DFT results

Task: estimate the DFT-r2SCAN result for Sr<sub>3</sub>NbTi<sub>2</sub>O<sub>9</sub> (P4/mmm, tetragonal) ((001) in-plane biaxial strain of -4.5%) (remark: doubtful).
Answer: DOS near E<sub>F</sub> (about ±0.4 eV) 0.172 states/eV per atom

Q: What does DFT-PBEsol give for LiMg<sub>2</sub> (P-3m1, trigonal)?
A: The K<sub>0</sub> is 28 GPa.

Task: estimate the DFT-PBE result for NbTi<sub>2</sub>Si<sub>6</sub> (C222, orthorhombic) (under uniaxial strain of +1.5% in the [010] direction, other dimensions fixed).
Answer: average nearest-neighbour interatomic distance 2.579 Å, minimum first-shell distance around Si 2.552 Å and longest center-to-vertex distance in the Si coordination polyhedron 3.316 Å

Task: estimate the HSE06@PBE result for BiSb<sub>3</sub>SeTe<sub>5</sub> (Cm, monoclinic) (biaxially strained by +2.4% in the (100) plane, cell otherwise fixed) (remark: doubtful: the step to a band edge, which was taken from another method's bands, may not hold here).
Answer: calculated bandgap 0.00 eV

Q: What does RPBE give for MoIr (Pm-3m, cubic)?
A: The formation enthalpy is 0.31 eV/atom.

Task: estimate the DFT-r2SCAN result for ordered CdSe<sub>0.25</sub>Te<sub>0.75</sub> (Cm, monoclinic) ((100) in-plane biaxial strain of -1.2%).
Answer: calculated bandgap 0.90 eV

Q: What does DFT-PBEsol give for L12 Pd<sub>3</sub>Fe?
A: The Debye temperature from elastic wave velocities is 369.2 K.

Task: estimate the DFT-PBE result for ordered CuAl<sub>0.5</sub>Ga<sub>0.5</sub>S<sub>2</sub> (I-4, tetragonal) ((001) in-plane biaxial strain of -1%) (remark: doubtful).
Answer: total (electronic + ionic) dielectric constant 9.9

Q: What does GLLB-SC give for YAl<sub>3</sub>O<sub>6</sub> (R3, rhombohedral) (+1.6% strain applied along the [0001] axis)?
A: The CBM effective mass is 0.46 mₑ.

Q: What does GFN1-xTB (tight binding) give for GeSi5 (Imm2) (+3.6% shear strain between [100] and [001]) (remark: doubtful: the gap is so narrow that the bands may be inverted)?
A: The CBM effective mass is 0.34 mₑ.

Q: What does MACE-MPA-0 (machine-learned potential) give for Zr3MoN4 (Cmmm) (at 3 GPa)?
A: The cell volume per atom is 11.6 Å³ per atom.

Q: What does DFT-PBE give for HgMg3S3Se (P3m1)?
A: The ρ is 3.732 g/cm³, the average nearest-neighbour interatomic distance is 2.501 Å, the lattice parameter a is 4.138 Å, the unit-cell edge length c is 13.46 Å and the mean bond length between the Mg site and its 4 nearest neighbours is 2.518 Å.

Q: What does WC give for NaTlO (P63mc) (+1% biaxial strain in the (0001) plane, other dimensions held)?
A: The calculated minimum direct band gap is 1.523 eV.

Q: What does MACE-MPA-0 (machine-learned potential) give for Sr<sub>2</sub>TiSnO<sub>6</sub> (I4/m, tetragonal)?
A: The formation enthalpy is -2.83 eV/atom.

Measurements on unstrained CsAuSe (Cmcm) find a volume of 35.34 Å³/atom (diffraction).
Q: What does DFT-PBEsol give for CsAuSe (Cmcm, orthorhombic) ((001) in-plane biaxial strain of +1.5%)?
A: The cell volume per atom is 36.0 Å³ per atom.

Q: What does DFT-PBE give for Mn<sub>6</sub>IrPd (P-6m2, hexagonal) (under uniaxial strain of +1.6% in the [0001] direction, other dimensions fixed)?
A: The DOS near E<sub>F</sub> (about ±0.2 eV) is 0.811 states/eV per atom, the ΔE vs. the undeformed cell is 4.957 meV per atom and the axial stress under uniaxial loading (tensile positive) is 8.216 GPa.